Crystal  Symmetry  Case  Method  Mean atomic volume [Å³/atom]  expt.
Co2MnS6  Pnnm, no. 58  -  PBE  14.0  -
CdCrO4  Cmcm, no. 63  -  r2SCAN+U  14.3  volume = 14.29 Å³/atom (diffraction)
CoTeO3  Pnma, no. 62  -  r2SCAN+rVV10  11.8  -
SrBeF4  I41/a  -  r2SCAN0  12.1  -
Fe10Co2P5  C2/m  -  r2SCAN  11.4  -
HoZn3  Cmcm, no. 63  nonmagnetic calculation  r2SCAN  18.0  HoZn3 (Pnma): volume = 18.45 Å³/atom (diffraction)
K2GeP2  Ibam, no. 72  -  HSEsol  27.7  -
RhNbO4  C2/m  no spin  r2SCAN  11.1  -